First-principles data

Substitutional hafnium on the titanium site in ZnTiF6 (P-31c, No. 163) (1 of 6 replaced) was studied in GW (G0W0@HSE06), where its calculated widest gap near the Fermi level equals 9.306 eV and its calculated gap between filled and empty levels equals 9.306 eV.
Ag2CdSnSe4 (I-42m, No. 121) was studied in B1WC, where its calculated widest gap near the Fermi level equals 0.770 eV and its calculated gap between filled and empty levels equals 0.770 eV.
S substituting for Te (site 2 of 7) in Sn3Ge5SeTe7 (P1) (1 in 14) was studied in HSE, where its calculated widest gap near the Fermi level equals 0.498 eV and its calculated gap between filled and empty levels equals 0.498 eV.
Within DD-r2SCANH, neutral interstitial silicon in SiCl2 (Pnma, No. 62) (simulation box of 24 atoms) is found to have a calculated widest gap near the Fermi level of 3.687 eV and a calculated gap between filled and empty levels of 3.687 eV.
In the lab, GeSb4Te7 (amorphous) shows an optical gap of 0.5 eV (film, optical transmission). Substitutional molybdenum on the antimony site (site 2 of 2) in hexagonal GeSb4Te7 (1 of 12 replaced) was studied in N12-SX, where its calculated widest gap near the Fermi level equals 0.487 eV, its calculated gap between filled and empty levels equals 0.487 eV, its net spin moment of the cell equals 3 μB and its largest spin moment on one atom equals 2.270 μB.
Bi4As2S3 (P-3m1, No. 164) was studied in optB88-vdW, where its calculated widest gap near the Fermi level equals 0.544 eV and its calculated gap between filled and empty levels equals 0.544 eV.
Experimentally, undoped SrTiO3 (perovskite, I4/mcm) has a band gap of 3.26 eV (single crystal, 3 K, optical absorption). Within HISS, substitutional yttrium on the strontium site in antiferrodistortive SrTiO3 (1 of 8 replaced) is found to have a calculated widest gap near the Fermi level of 4.212 eV and a calculated gap between filled and empty levels of 0.000 eV.
Within vdW-DF-cx, Ga4BAs3Sb2 (Cm, No. 8) is found to have a calculated widest gap near the Fermi level of 0.282 eV and a calculated gap between filled and empty levels of 0.282 eV.